DFT results

[MACE-MPA-0+D3(BJ) (machine-learned potential)] Sb4O2S2TeSe in P-1, P-1 ordering, 100% unlike pairs: bulk modulus = 31 GPa
[LAK] CuPt-ordered In0.5Ga0.5Sb: volume = 34.1 Å³ per atom
[MACE-MPA-0 (machine-learned potential)] Co2Ag3Al2 in C2/m: energy of formation = -0.03 eV per atom
[LDA] L10 FeNi, at 2 GPa: net moment = 1.55 μB per atom [observed: Fe0.5Ni0.5 (alloy, Fm-3m) at ambient pressure: saturation moment per atom = 1.65 μB (magnetisation)]
[r2SCAN+D3(BJ)] AuFeIBr3 in P1 (remark: doubtful): hole mass (harmonic mean over directions) = 0.933 m_e
[rev-vdW-DF2] β-indium(II) selenide in P63/mmc, at 0.5 GPa: calculated smallest direct gap = 0.239 eV [observed: InSe (P63/mmc) at ambient pressure: band gap = 1.27 eV (300 K, optical absorption)]
[PBEsol] Fe2CoPd8 in C2/m: density of states within about 0.4 eV of the Fermi level = 0.898 states/eV per atom, spin polarisation near the Fermi level = -41.90 %, largest spin moment on one atom = 3.141 μB
[SevenNet-l3i5+D3(BJ) (machine-learned potential)] Ba3Mg2Cu2Bi4 in P-3m1 (remark: without LO-TO splitting): top optical phonon = 196 cm⁻¹
[MACE-MPA-0 (machine-learned potential)] Mn4FePtCo4 in P4mm: lowest optical phonon at the zone centre (negative if imaginary) = 69.34 cm⁻¹
[r²SCAN] CsTaAs2O8 in C2/m, +1% biaxial strain in the (010) plane: energy relative to the unstrained cell = 0.157 meV/atom, mean in-plane stress, positive in tension = 0.408 GPa
[r²SCAN] Li8Ga in I4/mmm: energy of formation = -0.09 eV per atom
[HSE06] GaSb2Se in R3m: calculated band gap = 0.00 eV
[PBEsol] ScLu5N6 in C2/m: lowest optical phonon at the zone centre (negative if imaginary) = 112.5 cm⁻¹
[r²SCAN] HfTi2VN4 in Cm, in the HfZr2VN4 lattice: net moment = 0.00 μB per atom
[HSE06] Hf6AlGaP in P-6: volume = 19.4 Å³ per atom
[PBEsol] Ga2AlPAs2 in P3m1: mean electron mass = 0.10 electron masses